DFT results

formula, space group, system, method, remark, result, measured
trigonal CaSn₂Se₃, P3̄m1, -, PBEsol, -, calculated VBM–CBM gap 0.17 eV, -
VPd2Au, P4/mmm, -, HSE06, -, lowest zone-center optical phonon frequency (negative if imaginary) 72.64 cm^-1, -
CaAuF5, P-1, "+1% biaxial strain in the (001) plane, other dimensions held", HSE06, -, calculated VBM–CBM gap 4.51 eV, -
Po3Se2S4, P1, -, HSE06+D3(BJ), doubtful, average electron effective mass 0.43 m0, -
tetragonal Sc₄HfTiIn₆, I4/mmm, -, r2SCAN, -, volume per atom 21.6 A^3/atom, -
monoclinic Na₂Al₂STeSe₂, C2, on the lattice of Ag2Al2STeSe2, DD-r2SCANH, -, calculated VBM–CBM gap 4.57 eV, -
HgSe, P42/mnm, -, r2SCAN, doubtful, ΔEf -0.20 eV/atom, HgSe (F-43m): formation enthalpy -10.4 kcal/mol (298 K)
tetragonal HfRuIrSi₂, I4̄m2, -, PBEsol, without LO-TO splitting, highest-frequency Γ mode without LO–TO splitting 559 cm^-1, -
CdIn2SiO6, R-3, -, PBEsol, -, harmonic mean of the directional hole effective masses 1.603 m0; G_VRH 71.63 GPa; aggregate Young's modulus Y (VRH) 186.7 GPa; C11 311.4 GPa; C12 143.7 GPa, -
monoclinic SbTe₅, P2/m, -, WC, -, average DOS within approximately ±0.4 eV of the Fermi level 0.455 states/eV per atom, -
Sc2Co3Ga, R-3m, at 2.5 GPa, HSE06, -, lowest zone-center optical phonon frequency (negative if imaginary) 98.17 cm^-1, -
Cd5S4Te, R3m, -, r2SCAN+D4, -, calculated lowest direct band-gap energy E_dir 0.221 eV, "CdS0.8Te0.2 (alloy, wurtzite, P63mc): optical gap 2.0 eV (film, direct allowed transition, optical transmission)"
cubic MgNbCuNi, F4̄3m, -, LDA, -, average DOS within approximately ±0.2 eV of the Fermi level 0.427 states/eV per atom; mean magnitude of the group velocity on the Fermi surface 2.818 10⁵ m/s, -
BaPdH6, R-3m, -, PBEsol+SOC, -, ΔEf -0.34 eV/atom, -
orthorhombic MgCd₃Se₂Te₂, Amm2, -, LDA, -, harmonic mean of the directional hole effective masses 0.182 m0, -
Mg2GeO4, Imma, -, rigid-ion Morse (force field), -, volume per atom 10.5 A^3/atom, Mg2GeO4 (Fd-3m): volume 10.01 Å³/atom (diffraction)
K2Li2SSe, P4mm, -, r2SCAN+SOC, -, volume per atom 22.9 A^3/atom, -
tetragonal SrCuO₂, -, +2.4% uniaxial strain along [110], LAK, -, average DOS within approximately ±0.2 eV of the Fermi level 0.187 states/eV per atom; mean magnitude of the group velocity on the Fermi surface 6.574 10⁵ m/s; strain-induced change in total energy 5.751 meV atom⁻¹; σ_uniaxial (tensile > 0) 6.143 GPa, -
orthorhombic Bi₂GeO₅, Cmc2₁, -, r2SCAN, -, volume per atom 14.6 A^3/atom, volume 14.46 Å³/atom (diffraction)
ScTaO4, C2/c, -2.4% biaxial strain in the (001) plane, PBEsol, -, lowest zone-center optical phonon frequency (negative if imaginary) 111.6 cm^-1, -
tetragonal Sc₄Ga₂N, I4/mmm, -, r2SCAN, -, ΔEf -1.03 eV/atom, -
tetragonal PdAuAgIn, I4̄m2, "-3.6% biaxial strain in the (100) plane, other dimensions held", optB86b-vdW, -, average DOS within approximately ±0.2 eV of the Fermi level 0.352 states/eV per atom; mean magnitude of the group velocity on the Fermi surface 10.06 10⁵ m/s, -
trigonal MgZn₃Se₂Te₂, P3m1, -2.4% biaxial strain in the (0001) plane, HSE06, -, lowest zone-center optical phonon frequency (negative if imaginary) 30.39 cm^-1, -
monoclinic Cd₃Hg₃Se₂S₄, Cm, -, r2SCAN, -, volume per atom 26.8 A^3/atom, -